Computed values

tetragonal GaVSe4 (I-4, tetragonal) / DFT-PBEsol (remark: doubtful) / shear modulus (Hill average): 12.95 GPa / Young's modulus (Hill average): 32.12 GPa / elastic constant C11: 32.67 GPa / elastic constant C12: 7.82 GPa / elastic constant C13: 16.90 GPa / elastic constant C33: 43.94 GPa
monoclinic Li4H3O3Br (P21/m, monoclinic) / r2SCAN+D3(BJ) / hole mass (harmonic mean over directions): 2.905 m_e
cubic Sn3PbS4 (Pm-3m, cubic) / DFT (r2SCAN) / formation energy: -0.47 eV per atom
trigonal Al3NSb2 (P3m1, trigonal) / DFT-PBE / volume: 22.9 Å³ per atom
monoclinic ordered SnS1.5Se0.5 (Pm, monoclinic), 2D form, 2 monolayers / hybrid DFT (HSE06) / theoretical smallest direct gap: 1.710 eV
rhombohedral ordered Cd0.5Zn0.5O(11-20) surface (R3m, rhombohedral), thickness t = 10.1 Å / DFT-PBE (remark: doubtful: it includes the strain energy of another functional's geometry) / surface energy: 0.60 J/m²
Cr3S4 (C2/m), (001) surface, 10.4 Å film / DFT-PBE (remark: not the ground state) / theoretical band gap: 0.00 eV
m-zirconia(010) surface, thickness t = 10.5 Å / PET-OMAD-S+D3(BJ) (machine-learned potential) / surface energy: 3.03 J/m² [lab value: ZrO2 (monoclinic, P21/c): mean surface energy = 3.4 J/m² (surface enthalpy, anhydrous surface, averaged over facets, calorimetry on nanoparticles)]
tetragonal Ru2PtNi2Al5 (P4/mmm, tetragonal) / PET-OMat-S (machine-learned potential) / bulk modulus: 174 GPa
trigonal TaNbN(11-20) surface (P3m1, trigonal), thickness t = 4.6 Å / DFT-PBEsol / work function: 3.58 eV
rhombohedral AlInO3 (R3c, rhombohedral), neutral Al-on-In antisite defect (Al_In), 40-atom cell, μi = μi(pure element) / DFT (LDA) (remark: doubtful: it includes the strain energy of another functional's geometry) / formation energy: -3.06 eV
tetragonal ZnTi4As4Se(001) surface (I4/mmm, tetragonal), thickness t = 5.1 Å / DFT-PBEsol / theoretical band gap: 0.00 eV
tetragonal ordered InSb0.5P0.5 (P-4m2, tetragonal) / PBE+D3 / energy of mixing from InP and InSb in the F-43m structure: 47.36 meV/atom
zinc-blende GaAs (F-43m), (110) surface, 6.1 Å film / PET-MAD-S 1.6 (machine-learned potential) / surface energy: 0.72 J/m² [lab value: surface energy = 0.76 J/m² ((110) face, fracture surface energy)]
trigonal ordered Sn0.5Ge0.25Si0.25(11-20) surface (P3m1, trigonal), film thickness: 8.6 Å, termination: H / DFT-PBE / distance between the film's outermost nuclei other than H: 6.869 Å / shortest distance between two atoms other than H: 2.449 Å
monoclinic PbSnO2 (P21/m, monoclinic), 2D form, 2 monolayers / rev-vdW-DF2 / cleavage energy: 0.35 J/m²
tetragonal dysprosium vanadate (DyVO4) (I41/amd, tetragonal) / DFT-PBEsol / volume: 13.2 Å³ per atom [lab value: volume = 13.42 Å³/atom (diffraction)]
GaAlSb2 (R3m), (11-20) surface, 11.0 Å film / DFT (r2SCAN) / theoretical band gap: 0.82 eV
trigonal ordered Cd0.5Hg0.5Se0.5Te0.5(11-20) surface (P3m1, trigonal), thickness t = 4.6 Å / DFT-PBE / surface energy: 0.09 J/m²
rhombohedral PbSnSeTe (R3m, rhombohedral), Sb atom occupying a Te lattice site (Sb_Te), sublattice concentration 1/7 / DFT-PBEsol (remark: doubtful: the cells may differ in a second way, such as a distortion that only some of them made, so their differences needn't come from the stated change) / lattice constant c: 21.48 Å / change in volume per atom: -1.178 %
cubic zinc (Zn) (Fm-3m, cubic) / DFT-PBE / volume: 15.2 Å³ per atom [lab value: Zn (P63/mmc): volume = 15.21 Å³/atom (diffraction)]
orthorhombic TaNb2Co8Ni (Pmm2, orthorhombic) / DFT (LDA) / largest spin moment on one atom: 0.214 μB
NiFe2Co (P-6m2) / DFT-PBE / lattice constant a: 2.504 Å / lattice constant c: 8.311 Å / density: 8.440 g/cm³ / mean distance to the nearest neighbour: 2.504 Å / mean distance from Fe to its 12 nearest neighbours: 2.517 Å
rhombohedral yttrium orthoaluminate (YAlO3) (R-3c, rhombohedral), (11-20) slab, thickness t = 10.5 Å / DFT (LDA) / electron affinity: 2.67 eV